{"compound": "Bi2Sr4O", "space_group": "I4/mmm", "method": "PBEsol", "remark": "without LO-TO splitting", "highest optical phonon frequency at Γ [1/cm]": 283}
{"compound": "Zn6SnO7", "space_group": "Imm2", "method": "MACE-MPA-0 (machine-learned potential)", "remark": "without LO-TO splitting", "highest optical phonon frequency at Γ [1/cm]": 492}
{"compound": "Ga2PSb", "space_group": "P3m1", "system": "on the lattice of In2PSb", "method": "PBEsol", "remark": "without LO-TO splitting", "highest optical phonon frequency at Γ [1/cm]": 261}
{"compound": "bismuth chromite", "space_group": "R32", "system": "-2% [0001] uniaxial strain", "method": "PBEsol", "remark": "without LO-TO splitting", "highest optical phonon frequency at Γ [1/cm]": 607}
{"compound": "NbSe2", "system": "sheet", "method": "SevenNet-l3i5 (machine-learned potential)", "remark": "without LO-TO splitting", "highest optical phonon frequency at Γ [1/cm]": 254}
{"compound": "GaScN2", "space_group": "P3m1", "system": "(11-20) biaxial strain, ε = -1%", "method": "PBE", "remark": "without LO-TO splitting", "highest optical phonon frequency at Γ [1/cm]": 607}
{"compound": "NiMgF4", "space_group": "Cmmm", "method": "PET-OMat-S (machine-learned potential)", "remark": "without LO-TO splitting", "highest optical phonon frequency at Γ [1/cm]": 501}
{"compound": "Ge3S2Se", "space_group": "I4/mmm", "method": "TPSS", "remark": "without LO-TO splitting", "highest optical phonon frequency at Γ [1/cm]": 187}
{"compound": "CuYLaO4", "space_group": "Aem2", "method": "MACE-MPA-0 (machine-learned potential)", "remark": "without LO-TO splitting", "highest optical phonon frequency at Γ [1/cm]": 613}
{"compound": "NaAgBr2", "space_group": "R-3m", "method": "PBEsol", "remark": "without LO-TO splitting", "highest optical phonon frequency at Γ [1/cm]": 160}
{"compound": "diamond-cubic germanium", "method": "PBEsol", "remark": "without LO-TO splitting", "highest optical phonon frequency at Γ [1/cm]": 285, "observed": "highest zone-centre phonon = 300 cm⁻¹ (at room temperature, by Raman spectroscopy, on intrinsic Ge)"}
{"compound": "Hf3TiS8", "space_group": "P-4m2", "method": "MACE-MPA-0+D3(BJ) (machine-learned potential)", "remark": "without LO-TO splitting", "highest optical phonon frequency at Γ [1/cm]": 355}
{"compound": "RhPdCoFe", "space_group": "Pmmm", "method": "PET-OMat-S (machine-learned potential)", "remark": "without LO-TO splitting", "highest optical phonon frequency at Γ [1/cm]": 227}
{"compound": "lutetium tantalate", "space_group": "P-4m2", "method": "MACE-MPA-0 (machine-learned potential)", "remark": "without LO-TO splitting", "highest optical phonon frequency at Γ [1/cm]": 657}
{"compound": "rutile magnesium fluoride", "space_group": "P4_2/mnm", "method": "PBE", "remark": "without LO-TO splitting", "highest optical phonon frequency at Γ [1/cm]": 494, "observed": "highest zone-centre phonon = 511.2 cm⁻¹ (rutile, single crystal, 300 K, Raman spectroscopy)"}
{"compound": "Ir6LiP4", "space_group": "P-6m2", "method": "SevenNet-0 (machine-learned potential)", "remark": "without LO-TO splitting", "highest optical phonon frequency at Γ [1/cm]": 358}